First-principles data

LAK run on HfZrS2Se2 (space group Cm), sheet, 1 layer finished: ionisation energy = 6.17 eV
rVV10 run on GeBi2Sb2Te7 (space group P3m1), neutral Ge-on-Bi antisite (site 1 of 2), 36-atom cell finished: average outward relaxation of the first-neighbor shell around the defect = -0.096 Å, largest atomic shift in the host crystal = 0.145 Å
PBEsol run on NaCl-type SnSe, (001) facet, 15.1 Å thick (remark: doubtful: it includes the strain energy of another functional's geometry) finished: surface energy σ = 0.25 J m⁻²
PBEsol run on CaCl₂ (space group Fm3̄m), (110) facet, 11.7 Å thick finished: ionisation energy = 6.18 eV
HSEsol run on Hg₂SSe (space group P3m1), (112̄0) facet, 4.3 Å thick finished: computed lowest direct bandgap = 2.288 eV
LDA run on Ag₂AlGaTe₄ (space group I4̄) finished: directionally averaged hole effective mass (harmonic mean) = 0.113 m_e
PBE run on ε-Ti₂N, (100) facet, 7.4 Å thick (remark: doubtful: it includes the strain energy of another functional's geometry) finished: surface energy σ = 2.69 J m⁻²
LDA run on Ge₂CO₂ (space group I4̄m2), sheet, 2 ML finished: conduction band minimum below the vacuum level = 6.45 eV
r2SCAN run on Cu₃SbSe₄ (space group I4̄2m), (100) facet, 11.5 Å thick finished: density of states N(E) averaged over approximately EF ± 0.2 eV = 0.483 states/eV per atom
MACE-MPA-0 (machine-learned potential) run on B4 MgO, neutral vacant Mg site (VMg), 36-atom cell, Mg-rich growth conditions finished: formation enthalpy = 7.12 eV
PBE run on CuIr₂S₄ (space group I4₁/amd) finished: unit-cell parameter a = 7.023 Å, lattice parameter c = 9.932 Å [measured: a = 6.864, c = 10.026 Å (10 K, diffraction)]
r2SCAN run on Zr₂Si₃Ge (space group Pm) finished: density of states N(E) averaged over approximately EF ± 0.4 eV = 0.231 states/eV per atom
PBEsol run on B2 FeAl, (110) facet, 8.0 Å thick finished: density of states N(E) averaged over approximately EF ± 0.2 eV = 0.960 states/eV per atom, spin polarization around the Fermi energy = -57.78 %, maximum site-projected spin moment = 2.042 μ_B
PBEsol run on CoCu₃Al₂ (space group R3̄m) finished: density of states N(E) averaged over approximately EF ± 0.2 eV = 0.777 states/eV per atom, spin polarization around the Fermi energy = -33.03 %, maximum site-projected spin moment = 0.793 μ_B
PBEsol run on Ta₅NbN₆ (space group P6̄), neutral vacant Ta site (VTa) (site 2 of 4), 36-atom cell, chemical potentials of the pure elements finished: formation enthalpy = 4.28 eV
vdW-DF-cx run on rhombohedral BiFeO₃ finished: maximum site-projected spin moment = 3.728 μ_B [measured: ordered moment 3.75 μB (R3c, for Fe)]